First-principles data

Calculations on GaTaC2 (gallium tantalum carbide) [P6_3mc] (in the unit cell of GaVC2) with PBE yield a calculated minimum direct band gap of 1.162 eV.
Calculations on AlN (aluminum nitride) (+3.6% (0001) biaxial strain) with PBEsol yield a (0001) out-of-plane strain of -2.479 %.
With PBEsol, we obtain for Ba2CuSe3 (barium copper selenide) [P-6] a density of states at the Fermi energy of 1.460 states/eV per atom.
Calculations on CdCl2-type cadmium(II) bromide [R-3m] with PET-OMat-S+D3(BJ) (machine-learned potential) yield an E_f of -1.12 eV per atom. When it is measured, the formation enthalpy is -316.2 kJ/mol, or -1.092 eV/atom (298 K).
With r2SCAN, we obtain for SrZnOTe [Cmcm] (remark: doubtful: it includes the strain energy of another functional's geometry) an E_f of -1.56 eV per atom.
Calculations on ordered ZnTe0.25Se0.75 [P-43m] with PBE yield an E_f of -0.63 eV per atom.
Calculations on Cd2MgN2 [I4/mmm] with PBEsol yield a mean atomic volume of 15.0 Å³/atom.
Calculations on TiFe3O6 (titanium iron oxide) [R3] with r2SCAN yield a calculated electronic band gap of 0.00 eV.
With PBE, we obtain for 1T-platinum ditelluride a mean atomic volume of 25.7 Å³/atom. Experimentally, PtTe2 (P-3m1) has a volume of 24.43 Å³/atom (diffraction).
With GW (G0W0 from PBEsol), we obtain for ordered CuIn0.5Al0.5O2 [P-3m1] (ε_[0001] = -1.5%, uniaxial) a calculated minimum direct band gap of 2.488 eV.
With LDA, we obtain for B2 nickel monoaluminide (in the unit cell of RuAl) a bulk modulus K of 100 GPa. In the lab, unstrained NiAl (Pm-3m) shows a bulk modulus of 166 GPa.
Calculations on ordered Hf1.5Zr1.5N2O3 [Cm] (applied [001]–[100] shear of +2.25%) with HSE06@PBE yield a calculated electronic band gap of 4.21 eV.
With PBE, we obtain for intermetallic NaEuGa6 [P4/mmm] a maximum site-projected spin moment of 6.456 Bohr magnetons.
With PBE, we obtain for ordered Sc0.25In0.5Ga0.25N [Cm] a calculated minimum direct band gap of 1.074 eV.
Calculations on beta-molybdenum disilicide with PBE yield an a of 4.613 angstrom, a unit-cell parameter c of 6.609 angstrom, a density of 6.221 g cm⁻³ and an average nearest-neighbor distance ⟨dNN⟩ of 2.569 angstrom. As measured, it has a = 4.596, c = 6.55 Å (CrSi2 type, hexagonal, 300 K) and a density of 6.29 g/cm³ (C40, hexagonal, X-ray).
With PBE, we obtain for Tm3FeSi3 [C2/m] a mean atomic volume of 18.9 Å³/atom.